{"compound": "monoclinic MnOsSi2", "space_group": "#4", "method": "PBEsol", "near-Fermi-level density of states (DOS, window half-width ≈ 0.2 eV) [states/eV per atom]": 0.601, "degree of spin polarisation around EF [%]": -38.90, "largest on-site spin moment [μB]": 0.790}
{"compound": "trigonal Ag3PrBi2", "space_group": "#164", "method": "PBEsol", "formation enthalpy [eV atom⁻¹]": -0.23}
{"compound": "hexagonal WO3", "space_group": "#191", "system": "-1% biaxial strain in the (11-20) plane", "observed": "unstrained WO3 (P21/c): electron mass 0.9 m_e (298 K, approximate value)", "method": "LAK", "CBM effective mass [mₑ]": 0.30}
{"compound": "rhombohedral Mg2HfBiO6", "space_group": "#146", "system": "+1.2% biaxial strain in the (0001) plane", "method": "PET-MAD-S 1.6 (machine-learned potential)", "energy relative to the unstrained structure [meV atom⁻¹]": 3.136, "average in-plane stress (tensile positive) [GPa]": 3.567}
{"compound": "orthorhombic Ag3AsS4", "space_group": "#31", "method": "r2SCAN", "calculated band gap [eV]": 0.87}
{"compound": "beta-acetonitrile (C2H3N)", "space_group": "#36", "observed": "volume 10.74 Å³/atom (206 K, diffraction)", "method": "SevenNet-0+D3(BJ) (machine-learned potential)", "average volume per atom [Å³ per atom]": 9.2}
{"compound": "monoclinic Pb3CdSeTe3", "space_group": "#8", "method": "v2-sregTM", "calculated band gap [eV]": 0.75}
{"compound": "orthorhombic CdMg4S3Te2", "space_group": "#44", "method": "TPSSh", "calculated Eg (direct) [eV]": 2.297}
{"compound": "orthorhombic Pb5Sn2Se7", "space_group": "#71", "method": "PBEsol", "formation enthalpy [eV atom⁻¹]": -0.51}
{"compound": "Cu2AlInO4", "space_group": "R-3m", "method": "SevenNet-l3i5 (machine-learned potential)", "average volume per atom [Å³ per atom]": 12.2}
{"compound": "tetragonal Sc2AuIn8", "space_group": "#123", "method": "HSE06", "average volume per atom [Å³ per atom]": 23.2}
{"compound": "tetragonal MgF2", "observed": "static permittivity 5.5", "method": "PBEsol", "static dielectric constant ε0": 5.4}
{"compound": "CsCl-type MnPd", "method": "r2SCAN", "remark": "not the ground state", "net magnetization [μB/atom]": 2.28}
{"compound": "hexagonal Ga3O", "space_group": "#182", "method": "r2SCAN", "average volume per atom [Å³ per atom]": 15.4}
{"compound": "AlPSnS", "space_group": "P3m1", "method": "rev-vdW-DF2", "formation enthalpy [eV atom⁻¹]": -0.44}
{"compound": "tetragonal Ca2TiO4", "space_group": "#91", "system": "+1.5% uniaxial strain along [001]", "method": "DD-RSH-CAM", "calculated Eg (direct) [eV]": 6.545}
{"compound": "rhombohedral Pt2AuSn4", "space_group": "#166", "method": "PBEsol", "near-Fermi-level density of states (DOS, window half-width ≈ 0.2 eV) [states/eV per atom]": 0.321}
{"compound": "rhombohedral Pb6CdSTe6", "space_group": "#160", "system": "+0.5% biaxial strain in the (0001) plane", "method": "PET-MAD-S 1.6 (machine-learned potential)", "average volume per atom [Å³ per atom]": 32.9}
{"compound": "cubic CrMn2Pt", "space_group": "#225", "method": "MS-PBEl", "remark": "doubtful", "net magnetization [μB/atom]": 1.30}
{"compound": "rhombohedral CaLa2RhO6", "space_group": "#148", "system": "-1.5% biaxial strain in the (0001) plane", "method": "HSE06", "largest on-site spin moment [μB]": 0.745}
{"compound": "triclinic Mo2SSe3", "space_group": "#2", "method": "rev-vdW-DF2", "formation enthalpy [eV atom⁻¹]": -0.65}
{"compound": "triclinic C6H22F4N2Sn", "space_group": "#2", "method": "PET-MAD-S 1.6+D3(BJ) (machine-learned potential)", "bulk modulus K [GPa]": 10}
{"compound": "monoclinic GaPO4", "space_group": "#12", "observed": "GaPO4 (P3121): volume 12.60 Å³/atom (173 K, diffraction)", "method": "PBEsol", "average volume per atom [Å³ per atom]": 11.5}
{"compound": "Sc4Sb3Se", "space_group": "Cmmm", "system": "+0.5% biaxial strain in the (001) plane", "method": "r2SCAN", "maximum distance from Se to its first-shell neighbors [Å]": 2.870, "out-of-plane strain ε⊥ for the (001) orientation [%]": -0.339}
{"compound": "tetragonal VFe2Ni3", "space_group": "#123", "system": "+2.4% biaxial strain in the (001) plane", "method": "MACE-MPA-0 (machine-learned potential)", "energy relative to the unstrained structure [meV atom⁻¹]": 11.81, "average in-plane stress (tensile positive) [GPa]": 6.313}
{"compound": "Al4InP2Sb3", "space_group": "Imm2", "system": "+1.5% uniaxial strain along [001]", "method": "PBEsol", "remark": "doubtful", "CBM effective mass [mₑ]": 0.14}
{"compound": "monoclinic Ba6As3P", "space_group": "#8", "method": "r2SCAN", "CBM effective mass [mₑ]": 0.37}
{"compound": "orthorhombic AgSbS2", "space_group": "#62", "system": "+0.5% biaxial strain in the (010) plane", "method": "HSE06", "maximum distance from Ag to its first-shell neighbors [Å]": 2.612, "out-of-plane strain ε⊥ for the (010) orientation [%]": -0.297}
{"compound": "monoclinic ZnSbSe2I", "space_group": "#12", "method": "SevenNet-0 (machine-learned potential)", "remark": "doubtful: it relaxed to a cell whose proportions differ from the given one's by over 8%", "formation enthalpy [eV atom⁻¹]": -0.43}
{"compound": "tetragonal Mn5Fe2Ni3", "space_group": "#123", "method": "MEAM (force field)", "elastic stiffness coefficient c11 [GPa]": 129.5, "elastic stiffness coefficient c12 [GPa]": 185.1, "elastic stiffness coefficient c13 [GPa]": 140.2, "elastic stiffness coefficient c33 [GPa]": 192.5, "elastic stiffness coefficient c44 [GPa]": 97.16}
{"compound": "cubic V3PtN", "space_group": "#221", "method": "WC", "near-Fermi-level density of states (DOS, window half-width ≈ 0.2 eV) [states/eV per atom]": 0.913}
{"compound": "tetragonal KGaSiS4", "space_group": "#82", "method": "PBEsol", "formation enthalpy [eV atom⁻¹]": -0.88}